According to DFT-PBEsol, Pd2Ni2GeSi3 (space group Pm, #6) has an energy of formation of -0.51 eV per atom.
According to r²SCAN+D3(BJ), AlB3N4 (space group Imm2, #44) (at 1 gigapascals) has a lattice constant a of 2.625 Å, a lattice constant b of 13.07 Å, a lattice constant c of 4.681 Å, a density of 2.388 g/cm³, a mean distance to the nearest neighbour of 1.492 Å and a shortest distance from Al to its first shell of neighbours of 1.649 Å.
At the DFT-PBE level, the Pd-Fe compound PdFe (space group Pm-3m, #221) (remark: not the ground state) shows a volume of 14.2 Å³ per atom.
According to vdW-DF-C09, L10 PtPd (space group P4/mmm) (-1.5% biaxial strain in the (001) plane, other dimensions held) has a lowest optical phonon at the zone centre (negative if imaginary) of 152.2 cm⁻¹.
At the PET-OMat-S (machine-learned potential) level, the potassium vanadium hydride KVH3 (space group Pm-3m, #221) shows a bulk modulus of 48 GPa.
According to DFT-PBE, AlMoGeN (space group P-6m2) (at 1.5 GPa) has a density of states within about 0.2 eV of the Fermi level of 0.503 states/eV per atom.
According to DFT-PBE, Ga3InBi4 (space group Cm) has a theoretical band gap of 0.00 eV.
At the HSE06@PBE level, ordered Cd0.25Zn0.75O (space group P-43m, #215) shows a theoretical band gap of 1.95 eV. In experiments on Cd0.25Zn0.75O (alloy, P63mc), the band gap is 2.46 eV (film, near-band-edge luminescence).
At the HSE06+D3(BJ) level, CdHgSeTe (space group R3m, #160) (ε_biax = +3% in the (0001) plane, all other strains zero) shows a theoretical band gap of 0.23 eV.
According to PBE+D3(BJ), the tungsten titanium rhenium sulfide W2TiReS8 (space group P3m1, #156) (+2% axial strain along [11-20] at fixed cross-section) has a mean distance to the nearest neighbour of 2.403 Å, a shortest distance from Ti to its first shell of neighbours of 2.396 Å and a longest distance from Ti to its first shell of neighbours of 2.420 Å.
According to DFT-PBE, GaAlPSb (space group Cm, #8) has a mean distance from the P site to its 4 nearest neighbours of 2.447 Å.
At the PBE+U level, the manganese zinc oxide MnZnO2 (space group Pmc21, #26) shows a theoretical band gap of 0.00 eV.
At the DFT-PBEsol level, Mg4ZnO5 (space group R-3m) (-0.5% uniaxial strain along [0001]) shows a lattice constant a of 2.991 Å, a lattice constant c of 36.34 Å, a density of 4.292 g/cm³, a mean distance to the nearest neighbour of 2.104 Å, a shortest distance from O to its first shell of neighbours of 2.091 Å and a longest distance from O to its first shell of neighbours of 2.133 Å.
According to DFT-r2SCAN, BaSrZr2O6 (space group Pmm2) (-1% uniaxial strain along [010]) has a theoretical band gap of 3.86 eV.
At the DFT-r2SCAN level, Cd3Be3SSe5 (space group P3m1) shows a theoretical band gap of 1.41 eV.
At the DFT-PBE level, the Mn-Fe-Co compound MnFe2Co (space group R-3m, #166) (uniaxial [11-20] strain of -1%) (remark: doubtful) shows a net moment of 0.95 μB per atom.
According to DFT-PBEsol, the scandium gallium nitride Sc2GaN3 (space group I4/mmm, #139) (cell parameters taken from Sc2InN3) has an elastic constant C33 of 196.3 GPa, an elastic constant C44 of 140.6 GPa, a Poisson's ratio (Hill average) of 0.189, a longitudinal speed of sound in a polycrystal of 7.681 km/s, a transverse speed of sound in a polycrystal of 4.755 km/s and an elastic Debye temperature of 687.9 K.
According to PET-OMat-S (machine-learned potential), the cadmium nickel selenide CdNiSe2 (space group R3m, #160) (ε_biax = +1.6% in the (0001) plane) has a volume of 24.2 Å³ per atom.
According to DFT-PBE, NdLa (space group R-3m) (-0.75% biaxial strain in the (0001) plane) has a volume of 35.1 Å³ per atom.
At the DFT-PBEsol level, Fe5CoPtNi (space group P4/mmm) (+0.8% uniaxial strain along [010]) shows a density of states within about 0.2 eV of the Fermi level of 1.012 states/eV per atom, a spin polarisation near the Fermi level of -40.94 %, a largest spin moment on one atom of 2.594 μB, an energy relative to the unstrained cell of 0.126 meV/atom and a uniaxial stress, positive in tension of 0.418 GPa.
According to DFT (LDA), a 2D slab of Sb2SeTe2 (under an in-plane biaxial strain of -1.5%) (remark: doubtful) has an electron affinity of 4.62 eV.
At the GW (G₀W₀@PBE) level, ordered Cd0.5Zn0.5S (space group P-4m2, #115) (ε_biax = +1% in the (110) plane, all other strains zero) shows a theoretical smallest direct gap of 2.095 eV.
According to MS2, the tantalum chromium carbide TaCr4C5 (space group R-3m, #166) has a density of states within about 0.2 eV of the Fermi level of 0.760 states/eV per atom.
According to non-SCC DFTB (tight binding), SiO2 (space group I41/amd, #141) (uniaxial [100] strain of -1.6%) has a volume of 8.1 Å³ per atom. In the lab, unstrained SiO2 (P3221) shows a volume of 12.54 Å³/atom (diffraction).